α-Sn (Fd-3m); DFT (PBE); volume 36.8 Å³/atom [measured: volume = 34.19 Å³/atom (diffraction)]
ilmenite CdSnO3 (R-3); SevenNet-0 (machine-learned potential); volume 13.6 Å³/atom
RhAg3 (Cmmm); DFT (PBEsol); volume 15.7 Å³/atom
Pt3Rh5 (I4/mmm); r2SCAN meta-GGA; volume 14.3 Å³/atom
In4Sb3As (I-42m); DFT (PBE); volume 27.1 Å³/atom
Sn3MoO8 (Immm); PET-OMat-S (machine-learned potential); volume 12.4 Å³/atom
ordered Ge0.9Si0.1 (Cm); GFN1-xTB (tight binding); volume 24.1 Å³/atom
Y2ScAlO6 (R3); MACE-MPA-0 (machine-learned potential); volume 12.4 Å³/atom